Simulation summary

Compound; Symmetry; System; Functional; Remark; Result; measured
BaNa2S4Si; I-42m; -; r2SCAN meta-GGA; -; net moment 0.00 μB/atom; -
O4VW; Pbcn; -; r²SCAN+U; -; energy of formation -2.28 eV/atom; -
AlH5Na2; C2/c; spin-restricted; r²SCAN+rVV10; -; energy of formation -0.24 eV/atom; -
Bi2ClLaO4; P2_1/c; start: HSE06; G0W0@HSE06; -; "least direct gap by G0W0 from HSE06 4.06 eV; excess of the least direct gap over the band gap by G0W0 from HSE06 0.00 eV"; band gap = 2.79 eV (powder, optical absorption edge)
AlC2Cr3; P6_3/mmc; -; r²SCAN+DMFT at 600 K with a fixed double counting, paramagnetic; -; "paramagnet's gap by DMFT 0.0 eV; instantaneous local moment by DMFT 2.026 μB; lasting local moment by DMFT 0.64 μB"; -
Ge3Os2; P-4c2; -; G0W0@r²SCAN; -; "least direct gap by G0W0 from r2SCAN 1.19 eV; excess of the least direct gap over the band gap by G0W0 from r2SCAN 0.00 eV"; -
O9Sc4V2; P-3c1; -; r²SCANh; the magnetic order is undecided; "largest atomic moment 1.51 μB; magnetisation 0.28 T; lead of parallel spins over the best other order 5 meV per magnetic atom"; -
Ba2BiO6Ta; C2/m; -; r2SCAN meta-GGA; -; "density 8.01 g/cm³; energy above competing phases 10 meV/atom; cohesive energy 5.91 eV/atom"; -